Computed values

Hf1 Mo1 N3 Ti1 (Imm2, No. 44) | DFT-PBEsol | theoretical electronic band gap: 0.00 eV
Re2Se3Te (P3m1) | PBE+D3(BJ) | ρ: 10.05 g cm⁻³ | average nearest-neighbor distance: 2.548 Å | unit-cell parameter a: 3.307 Å | average distance from the Re site to its 6 nearest neighbors: 2.570 Å
Ge2 Ni5 Pt1 Si4 (Pm, No. 6), (010) in-plane biaxial strain of +3% | DFT-PBEsol | volume per atom: 12.5 Å³/atom
ordered AlTa0.5Nb0.5O4 (Pnc2, No. 30), (100) in-plane biaxial strain of +1.5% | DFT-PBEsol | me*: 1.03 mₑ
Ag3AuCu2Sn2 (Amm2), at 10 GPa | DFT-PBEsol | maximum distance from Ag to its first-shell neighbors: 2.912 Å | volume change: -7.165 %
C6 Si5 Sn1 (P3m1, No. 156), (0001) in-plane biaxial strain of -2.4% | GFN1-xTB (tight binding) | me*: 0.90 mₑ
layered LiTiO2 | DFT-PBEsol | volume per atom: 8.9 Å³/atom
As2 Ga3 P1 (P3m1, No. 156) | DFT-PBEsol | bulk elastic modulus: 74 GPa
O6 Sn1 Sr2 Ti1 (I4/m, No. 87) | rigid-ion Morse (force field) (remark: doubtful) | E − E(P4/mmm): -8.39 meV atom⁻¹
PdNiSi2 (P4mm) | PET-OMat-S (machine-learned potential) (remark: without LO-TO splitting) | highest phonon wavenumber at q = 0 (without LO–TO splitting): 374 1/cm
Ca1 F2 Na2 O1 (P4/mmm, No. 123), (001) in-plane biaxial strain of -0.5% | HSE06@PBE | theoretical smallest direct gap: 3.811 eV
calcite calcium carbonate (R-3c, No. 167), at 6 GPa | DFT-PBEsol | min. optical phonon freq. at Γ (imag. as negative): 45.23 1/cm | ⟨ε∞⟩: 2.877 | orientationally averaged refractive index in the long-wavelength limit: 1.696 | birefringence (ne − no): -0.204 [measured: CaCO3 (R-3c) at ambient pressure: refractive index = 1.59 (293 K); CaCO3 (calcite, R-3c) at ambient pressure: electronic permittivity = 2.182 (along c, extrapolated from visible refractive index, refractive index dispersion), size of the birefringence = 0.17 (visible)]
Co3 Cu1 Ta1 W1 (R3m, No. 160) | DFT (LDA) | volume per atom: 11.9 Å³/atom
Cu1 Na1 Se1 (P4/nmm, No. 129) | r²SCAN+rVV10 | volume per atom: 18.4 Å³/atom [measured: volume = 19.11 Å³/atom (diffraction)]
C5 Nb1 Ta2 W2 (C2/m, No. 12) | DFT-PBEsol | volume per atom: 10.7 Å³/atom
Cd2 Mn1 Se1 Te2 (Imm2, No. 44) | DFT-r2SCAN | magnetic moment per atom: 0.83 Bohr magnetons per atom
ordered In0.5Ga0.25Al0.25P (P-42m, No. 111) | DFT-PBE | volume per atom: 23.5 Å³/atom
aluminum orthotantalate (AlTaO4) (Pbcn, No. 60), (001) in-plane biaxial strain of -0.5% | PET-MAD-S 1.6 (machine-learned potential) | volume per atom: 10.0 Å³/atom [measured: unstrained AlTaO4 (Pbcn): volume = 10.06 Å³/atom (diffraction)]
Nb1 S4 W1, freestanding sheet | WC | density of states within about 0.2 eV of the Fermi energy: 0.455 states/eV per atom
ZnSnO2 (P4mm) | DFT-PBE (remark: doubtful) | direction-averaged hole mass mh (harmonic mean): 1.022 mₑ
AuB3As3 (Pm) | DFT-PBE | volume per atom: 18.7 Å³/atom
As1 Mg1 Na1 (P4/nmm, No. 129) | PET-OMat-S (machine-learned potential) | volume per atom: 23.4 Å³/atom [measured: volume = 23.26 Å³/atom (diffraction)]
K6Na3MnBi4 (P63/mmc) | DFT-PBE | volume per atom: 36.8 Å³/atom
hafnium(IV) telluride (HfTe2), freestanding sheet, +2% in-plane biaxial strain | DFT-PBE | average nearest-neighbor distance: 2.916 Å | z_max − z_min of the atomic positions: 3.464 Å | shortest center-to-vertex distance in the Hf coordination polyhedron: 2.916 Å | maximum distance from Hf to its first-shell neighbors: 2.916 Å
In1 N4 Sc2 Y1 (R-3m, No. 166), ε_[0001] = -2.4%, uniaxial | DFT-PBEsol | volume per atom: 12.1 Å³/atom
ordered Mg0.6Zn0.4O (R-3m, No. 166) | r²SCAN+D3(BJ) | me*: 0.33 mₑ
ordered Sc2Se1.5Te1.5 (C2, No. 5), shear strain of +1.2% between the [010] and [001] directions | WC | theoretical smallest direct gap: 0.725 eV
Bi2 O8 Sr3 (R-3m, No. 166) | DFT-PBEsol (remark: doubtful) | direction-averaged hole mass mh (harmonic mean): 1.008 mₑ
Se4 Sn1 Zr1 (I-4, No. 82) | DFT (LDA) | me*: 0.68 mₑ
ordered Hf0.5Zr0.5VS4 (P2/m, No. 10), FM state | DFT (LDA) | magnetic moment per atom: 0.12 Bohr magnetons per atom
Hf1 S1 Se3 Sn1 (P3m1, No. 156), (0001) in-plane biaxial strain of -3% | PET-OMAD-S+D3(BJ) (machine-learned potential) | ΔE vs. the undeformed cell: 18.76 meV atom⁻¹ | mean in-plane stress σ∥ (positive = tensile): -4.564 GPa
ordered PbHf0.5Zr0.5O3 (P4/mmm, No. 123) | DFT-PBE | ρ: 8.933 g cm⁻³ | average nearest-neighbor distance: 2.252 Å | unit-cell parameter a: 5.897 Å | lattice constant c: 4.169 Å | average distance from the Zr site to its 6 nearest neighbors: 2.092 Å